Computed values

With r2SCAN+D3(BJ), we obtain for neutral B on the Ir site (B_Ir) in HfIr3B4 (P63/m) (32-atom simulation cell) a density of states within about 0.4 eV of the Fermi level of 0.217 states/eV per atom. With HSEsol+SOC, we obtain for the (110) surface of CaCuAs (I41md) (4.3 Å film) (remark: doubtful: this k-mesh is coarse for a metal) an electron affinity of 3.71 eV. Calculations on NbTe2 (P63/mmc) with LDA (VWN) yield a density of states within about 0.4 eV of the Fermi level of 0.668 states/eV per atom. Calculations on a (110) slab of LiScIrSb (F-43m) (film thickness 6.8 Å) with r2SCAN yield a surface energy of 1.12 J/m2. Calculations on a neutral vacant Si site (Va_Si) (5-fold site) in La2Ni4GeSi3 (P-4m2) (pure-element reservoirs, 30-atom supercell) with r2SCAN+rVV10 yield a defect formation energy of 2.97 eV. With r2SCAN+SOC, we obtain for a (110) slab of L10 CoNi (P4/mmm) (film thickness 5.1 Å) a net moment of 1.36 μB/atom. Calculations on ZnInAsSe (R3m) with HSE06 yield a volume of 26.0 Å³/atom. Calculations on Ca substituting for Na (site 2 of 3) in Na2PdO3 (C2/m) (1 in 12) with r2SCAN (remark: doubtful: a missing or small moment may come from starting with too little spin, or none) yield a substitution energy of -2.55 eV. With PBEsol, we obtain for PbBi3Fe3TiO12 (P1) (remark: not the ground state) a calculated gap between filled and empty levels of 0.083 eV. With HSE06, we obtain for a (110) slab of K2PuCl6 (C2/m) (film thickness 5.9 Å) an ionization energy of 8.28 eV. With r2SCAN+rVV10, we obtain for Sn substituting for Ir in KPbIrH6 (P3m1) (25% Sn) a calculated widest gap near the Fermi level of 1.415 eV and a calculated gap between filled and empty levels of 0.000 eV. With r2SCAN, we obtain for SrCa5SSe3Te2 (Cm) (remark: doubtful) a mean electron mass of 0.38 m_e. With optB88-vdW, we obtain for a (100) slab of WRu3 (I4/mmm) (film thickness 3.8 Å) a density of states within about 0.2 eV of the Fermi level of 1.596 states/eV per atom. With PBEsol, we obtain for a neutral Mo vacancy (next to 2 Ta and 6 W) in TaW5Mo6 (Immm) (24-atom cell) a density of states within about 0.4 eV of the Fermi level of 0.537 states/eV per atom. With PBEsol, we obtain for a neutral vacant Y site (Va_Y) (site 1 of 2) in Y6As5S (C2/m) (pure-element reservoirs, 36-atom supercell) a defect formation energy of 5.13 eV. With HSE06, we obtain for a Pd substitutional on Si (Pd_Si) in cubic calcium metasilicate perovskite (Pm-3m) (x_Pd = 12.5%) a lattice constant a of 3.607 Å, a mean distance from the doped site to its 6 nearest neighbours of 1.903 Å and a change in volume per atom of 3.416 %. Calculations on a (100)-oriented slab of AgNiO2 (silver nickelate) (slab thickness of about 10 Å, surface indexed in the ordered cell) with LDA yield a net moment of 0.16 μB/atom. Calculations on neutral interstitial W (W_i) in W2N3 (ditungsten trinitride) (Cm) (30-atom simulation cell) with MS0 (remark: doubtful: the average over energy may be far from the value at the Fermi level itself, and can even change the other way) yield a density of states within about 0.4 eV of the Fermi level of 0.208 states/eV per atom. With PET-OMat-S (machine-learned potential), we obtain for NaLiMnI3Br (P1) an energy of formation of -1.11 eV/atom. With HSE06, we obtain for Sr6Se2Te3S (Cm) a volume of 33.5 Å³/atom. Calculations on Sb2STe2 (P-1) with r2SCAN+D3(BJ) yield a calculated widest gap near the Fermi level of 0.215 eV and a calculated gap between filled and empty levels of 0.215 eV. With SG4, we obtain for a Sn substitutional on In (Sn_In) (next to 3 Co and 3 Cu) in CoCuIn3 (P3m1) (1 out of 18) a substitution energy of -0.22 eV. With SevenNet-0 (machine-learned potential), we obtain for a neutral Fe vacancy (site 3 of 4) in rhombohedral Y2Fe17N3 (R-3m) (44-atom cell, from the pure elements) a defect formation energy of 1.62 eV. With rVV10, we obtain for CdSn2I6 (C2/m) (remark: without LO-TO splitting) a top optical phonon of 131 cm-1. Calculations on CeY2Cd9 (Immm) with PET-OMat-S (machine-learned potential) yield a volume of 23.8 Å³/atom. With optPBE-vdW, we obtain for a (100) slab of SrCaAg (I4mm) (film thickness 9.5 Å) a work function of 3.21 eV. Calculations on an Y substitutional on Sc (Y_Sc) in ScBr2I (C2/m) (1 out of 8) with optB86b-vdW yield a calculated widest gap near the Fermi level of 2.407 eV and a calculated gap between filled and empty levels of 2.407 eV. With r2SCAN, we obtain for WTa2Ru5 (Fmm2) a volume of 14.9 Å³/atom. With PBEsol+DMFT, we obtain for a (010) film of SrNiF4 (about 7 Å thick (on the ordered crystal's own axes), with H for the outermost F) a largest lasting moment of a d shell in the paramagnet of 1.874 μB and a largest instantaneous moment of a d shell of 1.908 μB. Calculations on Hg substituting for Ga (site 1 of 2) in SrGa4O7 (C2/c) (1 in 8) with PBE0 yield a calculated widest gap near the Fermi level of 2.531 eV, a calculated gap between filled and empty levels of 2.066 eV, a net spin moment of the cell of 1 μB and a largest spin moment on one atom of 0.242 μB. With HSE06, we obtain for Ag4CuAl3 (P2/m) a density of states within about 0.4 eV of the Fermi level of 0.220 states/eV per atom. With HISS, we obtain for an ultrathin sheet of Bi2Se2Te (R3m) (3-layer) a calculated smallest direct gap of 0.509 eV. When bulk Bi2Se2Te (alloy, R-3m) is measured, the band gap is 0.25 eV (ARPES at 10-80 K).